r²SCAN+rVV10 predicts that NbOCl2 (space group C2) (remark: without LO-TO splitting) has a highest optical phonon frequency at Γ of 540 1/cm.
r²SCAN, for the best-conducting or the mean polarisation gives NbPtSi (space group Pnma, no. 62) an energy of the first plasmon for the polarisation of highest conductivity or averaged over polarisations of 21.65 eV.
HSE gives beta-MnSe a theoretical minimum vertical gap between the valence and conduction bands of 3.22 eV. Measurements on MnSe (F-43m) find a band gap of 3.4 eV (film).
r²SCAN predicts that Cs2CO3 (space group P21/c, no. 14) has a volume per atom of 21.2 A^3/atom. In experiments on it, the volume is 21.21 Å³/atom (diffraction).